{"compound": "monoclinic calcium titanium silicate", "space_group": "C2/c", "method": "optB86b-vdW", "bulk modulus [GPa]": 130, "observed": "bulk modulus 131.4 GPa (titanite A2/a, isothermal, high-pressure A2/a phase, fit to data above 3.6 GPa, K' fixed at 4, high-pressure X-ray diffraction)"}
{"compound": "monoclinic ClNbO₈Pb₂Se₂", "space_group": "P2₁", "method": "PBE", "energy of formation [eV/atom]": -1.44}
{"compound": "full-Heusler GaMn₂V", "method": "PBEsol", "lattice constant a [Å]": 5.734, "observed": "a = 5.905 Å (L21, 298 K)"}
{"compound": "spinel iron chromium sulfide", "method": "r2SCAN0", "energy of formation [eV/atom]": -1.19, "observed": "formation enthalpy -488 kJ/mol, or -0.723 eV per atom (at 298 K, by galvanic cell measurements)"}
{"compound": "hexagonal CRe₂", "space_group": "P6₃/mmc", "method": "r2SCAN", "isotropic shear modulus [GPa]": 283, "isotropic Young's modulus [GPa]": 696, "isotropic Poisson's ratio": 0.229, "elastic constant C11 [GPa]": 770, "elastic constant C12 [GPa]": 236, "elastic constant C13 [GPa]": 214}
{"compound": "CdCl2-type nickel chloride", "space_group": "R3̄m", "method": "HSE06", "remark": "of the electrons alone, at long wavelengths", "refractive index": 1.76, "birefringence": 0.310}
{"compound": "orthorhombic BaHgS₂", "space_group": "Pmc2₁", "system": "r2SCAN+rVV10 optimized structure", "method": "HSE06", "computed band gap [eV]": 1.97}
{"compound": "B2 AlPd", "method": "SCAN", "energy of formation [eV/atom]": -1.03, "observed": "AlPd (phase not stated): formation enthalpy -185 kJ/mol, or -0.958 eV/atom"}